We ran PET-OMat-S (machine-learned potential) on MgNaAs (space group No. 129) ((001) biaxial strain, ε = -2%) and found that its direction-averaged lattice contribution to the thermal conductivity at 300 K is 2.725 W/m-K, its lattice thermal conductivity perpendicular to the c axis at 300 K is 3.259 W/m-K, its lattice thermal conductivity κL along c at 300 K is 1.656 W/m-K and its average lattice thermal conductivity of the isotopically pure crystal at 300 K is 2.777 W/m-K. When NaCl-type CaSe (external pressure of 2 GPa) is calculated with DFT (PBEsol), the direction-averaged lattice contribution to the thermal conductivity at 300 K is 18.85 W/m-K and the average lattice thermal conductivity of the isotopically pure crystal at 300 K is 20.63 W/m-K. When Zn2CdSeTe2 (space group No. 119) is calculated with PET-OMat-S+D3(BJ) (machine-learned potential) (remark: doubtful), the direction-averaged lattice contribution to the thermal conductivity at 300 K is 4.280 W/m-K, the lattice thermal conductivity perpendicular to the c axis at 300 K is 4.904 W/m-K and the average lattice thermal conductivity of the isotopically pure crystal at 300 K is 4.369 W/m-K. We ran PET-MAD-S 1.6 (machine-learned potential) on Al3ScN4 (space group No. 156) and found that its direction-averaged lattice contribution to the thermal conductivity at 300 K is 89.37 W/m-K, its lattice thermal conductivity perpendicular to the c axis at 300 K is 113.0 W/m-K, its lattice thermal conductivity κL along c at 300 K is 42.15 W/m-K and its average lattice thermal conductivity of the isotopically pure crystal at 300 K is 89.43 W/m-K. We ran PET-OMAD-S (machine-learned potential) on GaF3 (space group No. 167) and found that its direction-averaged lattice contribution to the thermal conductivity at 300 K is 8.660 W/m-K, its lattice thermal conductivity perpendicular to the c axis at 300 K is 7.462 W/m-K, its lattice thermal conductivity κL along c at 300 K is 11.05 W/m-K and its average lattice thermal conductivity of the isotopically pure crystal at 300 K is 8.681 W/m-K. When B3 BeS is calculated with PET-MAD-S 1.6 (machine-learned potential), the direction-averaged lattice contribution to the thermal conductivity at 300 K is 162.9 W/m-K and the average lattice thermal conductivity of the isotopically pure crystal at 300 K is 177.0 W/m-K. We ran PET-OMat-S (machine-learned potential) on InAlN2 (space group No. 166) and found that its direction-averaged lattice contribution to the thermal conductivity at 300 K is 8.676 W/m-K, its lattice thermal conductivity perpendicular to the c axis at 300 K is 8.770 W/m-K, its lattice thermal conductivity κL along c at 300 K is 8.489 W/m-K and its average lattice thermal conductivity of the isotopically pure crystal at 300 K is 8.683 W/m-K. When MoMgN2 (space group No. 194) (external pressure of 12 GPa) is calculated with PET-OMat-S (machine-learned potential), the direction-averaged lattice contribution to the thermal conductivity at 300 K is 72.12 W/m-K, the lattice thermal conductivity perpendicular to the c axis at 300 K is 89.53 W/m-K, the lattice thermal conductivity κL along c at 300 K is 37.31 W/m-K and the average lattice thermal conductivity of the isotopically pure crystal at 300 K is 92.96 W/m-K. We ran PET-OMat-S+D3(BJ) (machine-learned potential) on Al2InPAs2 (space group No. 119) (remark: doubtful) and found that its direction-averaged lattice contribution to the thermal conductivity at 300 K is 15.98 W/m-K, its lattice thermal conductivity perpendicular to the c axis at 300 K is 18.88 W/m-K, its lattice thermal conductivity κL along c at 300 K is 10.19 W/m-K and its average lattice thermal conductivity of the isotopically pure crystal at 300 K is 16.00 W/m-K. We ran PET-OMAD-S (machine-learned potential) on calcite CaCO3 (+3% axial strain in the [0001] direction) and found that its direction-averaged lattice contribution to the thermal conductivity at 300 K is 2.920 W/m-K, its lattice thermal conductivity perpendicular to the c axis at 300 K is 2.846 W/m-K, its lattice thermal conductivity κL along c at 300 K is 3.067 W/m-K and its average lattice thermal conductivity of the isotopically pure crystal at 300 K is 2.936 W/m-K. When unstrained CaCO3 (R-3c) is measured, the thermal conductivity is 3.2 W/(m K) (313 K, Colora Thermoconductometer) and the thermal conductivity is 5.52 W/(m K) (along c, 273 K). When unstrained CaCO3 (calcite, R-3c) is measured, the thermal conductivity is 4.6 W/(m K) (single crystal, in the basal plane, 273 K). When zinc-blende MgSe (space group F-43m) is calculated with DFT (PBEsol), the direction-averaged lattice contribution to the thermal conductivity at 300 K is 18.43 W/m-K and the average lattice thermal conductivity of the isotopically pure crystal at 300 K is 19.75 W/m-K. We ran PET-OMat-S (machine-learned potential) on InTlS2-III and found that its direction-averaged lattice contribution to the thermal conductivity at 300 K is 1.014 W/m-K, its lattice thermal conductivity perpendicular to the c axis at 300 K is 1.137 W/m-K, its lattice thermal conductivity κL along c at 300 K is 0.770 W/m-K and its average lattice thermal conductivity of the isotopically pure crystal at 300 K is 1.015 W/m-K.